formula, space group, case, experiment, functional, result
ZnAuPtPd, No. 123, (2+2) SL, -, r2SCAN, density of states within about 0.4 eV of the Fermi level 0.578 states/eV per atom
Al2Np, No. 191, -, Al2Np (Fd-3m): saturation moment per atom = 0.4033 μB (bulk magnetization), PBEsol+SOC, net moment 1.00 μB/atom
FeMo2Mn2, No. 85, (2+2) SL, -, r2SCAN, net moment 1.21 μB/atom
AgPO2, No. 6, -, -, LDA, volume 13.9 Å³/atom